In2Al5As4Bi3 in R3m, uniaxially strained by +1.6% along [1-100], zero transverse strain by r²SCAN => strain energy E_s 2.139 meV atom⁻¹, σ (uniaxial, tension positive) 1.495 GPa
TaWMo2As4 in Pmm2 by PBEsol => electron-phonon resistivity at 300 K 25.4 μΩ-cm
CoCuAl2 in P4/mmm by PBEsol => elastic stiffness coefficient c12 49.14 GPa, elastic stiffness coefficient c13 140.1 GPa, elastic stiffness coefficient c33 207.0 GPa, elastic stiffness coefficient c44 126.1 GPa, maximum spin magnetic moment on a single atom 0.204 μ_B, Poisson's ratio from the Hill-averaged bulk and shear moduli 0.308
chalcopyrite BeSiN2 by PET-OMAD-S (machine-learned potential) => bulk modulus 223 GPa
MnPt4 in I4/m by PBEsol (remark: not the ground state) => transverse elastic wave velocity in the polycrystal 2.039 km/s, Debye temperature from elastic wave velocities 278.7 K
ZrWGeS6 in P3m1 by TPSS => density of states within about 0.2 eV of the Fermi energy 0.219 states/eV per atom
MgPb2SnS4 in C2/m by AM05 (remark: doubtful: it includes the strain energy of another functional's geometry) => E_f -0.64 eV atom⁻¹
chalcopyrite MgSiP2, -1% [110] uniaxial strain by PBEsol => average volume per atom 20.7 Å³/atom [measured: unstrained MgSiP2 (I-42d): volume 20.65 Å³/atom (diffraction)]
W3Zn in Pm-3n by r²SCAN => calculated band gap E_g 0.00 eV
Sr2GaGe in Amm2 by PBEsol => Poisson's ratio from the Hill-averaged bulk and shear moduli 0.209, polycrystalline longitudinal sound velocity 4.029 km/s, transverse elastic wave velocity in the polycrystal 2.444 km/s, Debye temperature from elastic wave velocities 261.9 K
SnNbGe2 in Pmc21 by PBEsol => average volume per atom 19.1 Å³/atom
half-Heusler ErPtBi, (001) biaxial strain, ε = +2% by optB86b-vdW+U => net spin moment 1.01 μ_B/atom
ordered Ge0.4Sn0.6 in Imma by r²SCAN => density of states within about 0.2 eV of the Fermi energy 0.071 states/eV per atom, G_Hill 30.48 GPa, Hill Young's modulus E_H 76.27 GPa, Poisson's ratio from the Hill-averaged bulk and shear moduli 0.251, calculated Vickers hardness (empirical relation) 4.603 GPa, polycrystalline longitudinal sound velocity 4.074 km/s
ScHfZnIn in P4mm by PET-OMat-S (machine-learned potential) => G_Hill 31.89 GPa, Hill Young's modulus E_H 84.93 GPa, elastic stiffness coefficient c11 112.0 GPa, elastic stiffness coefficient c12 60.74 GPa, elastic stiffness coefficient c13 78.71 GPa, elastic stiffness coefficient c33 95.44 GPa
Ga3P2As in P3m1, fixed Al3P2As cell by PBEsol => calculated direct band gap 1.076 eV
La3YAl4S12 in Pm by r²SCAN => theoretical density 4.071 g/cm^3, avg. NN distance r_NN 2.487 Å, length of lattice vector a 6.390 Å, lattice parameter b 9.219 Å, unit-cell edge length c 6.912 Å, conventional unit-cell parameter β 90.08 deg
Ni3SbSn2 in P6/mmm by WC => density of states within about 0.2 eV of the Fermi energy 0.675 states/eV per atom
Ti4ZnInO2 in P-6m2 by HSE06 => density of states within about 0.2 eV of the Fermi energy 0.448 states/eV per atom
LaCuAl in P-62m by PBEsol => bulk modulus 73 GPa
RbNaPtH2 in R3m by r²SCAN (remark: doubtful: two programs disagree under PBEsol) => hole eff. mass (directional harmonic avg.) 6.269 m0
ordered Ba0.5Ca0.5F in R-3m, uniaxially strained by +1.6% along [11-20], zero transverse strain by SevenNet-l3i5+D3(BJ) (machine-learned potential) => lowest zone-centre optic mode frequency (negative when imaginary) 89.23 cm⁻¹
ordered Na0.5Rb0.5O in Imm2 by r²SCAN => m_e* 0.72 m0
Li3Nb3Fe2OsSn3 in Imm2 by PBEsol (remark: doubtful) => m_e* 0.39 m0
BaPtBiO6 in P312, uniaxially strained by +1% along [11-20], zero transverse strain by HSE06 => calculated band gap E_g 0.00 eV
MnSnF6 in P-1, fixed CuSnF6 cell by PBEsol => net spin moment 0.62 μ_B/atom
Mn2ZnGaGe2 in Cmcm by AM05 (remark: doubtful: it includes the strain energy of another functional's geometry) => E_f -0.11 eV atom⁻¹
ordered MnS0.4Te0.6 in R3m by HSEsol (remark: not the ground state) => net spin moment 2.50 μ_B/atom
ordered In0.5Al0.5Sb in P3m1 by PBEsol => bulk modulus 48 GPa
GaAl2BSb4 in Pm by PBEsol => G_Hill 35.61 GPa, Hill Young's modulus E_H 89.36 GPa, Poisson's ratio from the Hill-averaged bulk and shear moduli 0.255, calculated Vickers hardness (empirical relation) 5.377 GPa, polycrystalline longitudinal sound velocity 4.657 km/s
Mn2P in I4/mcm by PBEsol => lowest zone-centre optic mode frequency (negative when imaginary) 197.0 cm⁻¹
CdHgZn2Te4 in P3m1 by PBEsol => elastic stiffness coefficient c33 87.12 GPa, elastic stiffness coefficient c44 14.26 GPa, Poisson's ratio from the Hill-averaged bulk and shear moduli 0.329, polycrystalline longitudinal sound velocity 3.256 km/s, transverse elastic wave velocity in the polycrystal 1.643 km/s, Debye temperature from elastic wave velocities 174.5 K
BaZrSe3 in Cmmm by r²SCAN => average volume per atom 29.1 Å³/atom